[r2SCAN+U] perovskite CrGdO3: calculated min. direct gap = 2.99 eV [experiment: optical gap 3.21 eV (from a Tauc plot for a direct gap, at an unstated temperature, by diffuse reflectance, on a powder)]
[HSE06] Ag3PO4 (P-43n): calculated min. direct gap = 1.91 eV, calculated band gap with SOC = 1.76 eV
[HSE06] Mg3K4H10 (I4/mmm): calculated min. direct gap = 4.80 eV
[r2SCAN0] Sr3Ga2O6 (I4/mmm): calculated min. direct gap = 4.75 eV, theoretical density = 5.63 g cm⁻³, energy relative to competing phases = 16 meV/atom
[HSE06] Zn2GeSiN4 (P21): calculated min. direct gap = 4.13 eV, calculated band gap with SOC = 4.13 eV
[HSE06] α-WSnO4: calculated min. direct gap = 2.15 eV, calculated band gap with SOC = 2.05 eV [experiment: band gap 1.7 eV (α (orthorhombic), indirect, approximate); WSnO4 (β, P213): optical gap 2.91 eV (powder, microcubes)]
[HSE06] LiAlPO5H (P-1): calculated min. direct gap = 7.97 eV
[HSE06] ScY5N6 (C2/m): calculated min. direct gap = 1.56 eV
[HSE06] orthorhombic BaSi2: calculated min. direct gap = 1.40 eV, calculated band gap with SOC = 1.28 eV [experiment: band gap 1.3 eV; BaSi2 (Pnma): smallest direct gap 1.39 eV (film, 500 nm, 295 K, direct absorption edge from photocurrent spectrum)]
[HSE06] Rb2TeSe4 (C2/m): calculated min. direct gap = 1.79 eV, calculated band gap with SOC = 1.62 eV
[HSE06] orthorhombic BaF2 (Pnma): calculated min. direct gap = 9.12 eV [experiment: BaF2 (Fm-3m): smallest direct gap 11.0 eV (far-UV reflectance)]
[HSE06] Sr2TlSbO6 (R-3): calculated min. direct gap = 2.35 eV
[HSE06] GaLiH4 (Cmcm): calculated min. direct gap = 6.29 eV
[r2SCAN+U] MnTlF4 (C2/c): calculated min. direct gap = 2.06 eV, calculated band gap with SOC = 1.98 eV
[HSE06] struvite-type TlMgPO4·6H2O: calculated min. direct gap = 6.22 eV
[HSE06] CaBa3P2Cl2 (Cm): calculated min. direct gap = 1.95 eV
[HSE06] BeAg2SiSe4 (I-4): calculated min. direct gap = 2.44 eV, calculated band gap with SOC = 2.39 eV
[HSE06] RbLiCl2 (Cmcm): calculated min. direct gap = 6.55 eV, calculated band gap with SOC = 6.53 eV
[HSEsol] Cu2MgSnS4 (I-42m): calculated min. direct gap = 1.59 eV, calculated band gap with SOC = 1.58 eV, theoretical density = 4.08 g cm⁻³, energy relative to competing phases = 1 meV/atom [experiment: band gap 1.6 eV]
[HSE06] VRb2O3 (Cmcm): calculated min. direct gap = 3.55 eV, theoretical density = 4.36 g cm⁻³, energy relative to competing phases = 21 meV/atom
[HSE06] Rh2BaGe4S6 (Pbca): calculated min. direct gap = 2.09 eV
[r2SCAN] YNaO2 (C2/c): calculated min. direct gap = 5.13 eV
[r2SCAN] VZn2O4 (Imma): calculated min. direct gap = 0.78 eV
[HSE06] V2TiO7 (Pa-3): calculated min. direct gap = 3.52 eV, theoretical density = 2.78 g cm⁻³, energy relative to competing phases = -42 meV/atom
[HSE06] stannite-type InZn2CuS4: calculated min. direct gap = 2.05 eV
[r2SCAN+U] FeMnY2O6 (P2_1/c): calculated min. direct gap = 1.33 eV
[r2SCAN+U+rVV10] NbVCl6 (P-31m): calculated min. direct gap = 0.41 eV
[HSE06] NaH (Fm-3m): calculated min. direct gap = 5.84 eV
[HSE06] AlSb2S4Br (C2/m): calculated min. direct gap = 2.05 eV
[HSE06] Li2ZnSnTe4 (I-42m): calculated min. direct gap = 1.39 eV
[HSE06] Mo2MgO4 (Fd-3m): calculated min. direct gap = 2.62 eV, theoretical density = 5.71 g cm⁻³, energy relative to competing phases = 121 meV/atom
[HSE06] CuGa3P2Se2 (P-4m2): calculated min. direct gap = 1.57 eV, calculated band gap with SOC = 1.52 eV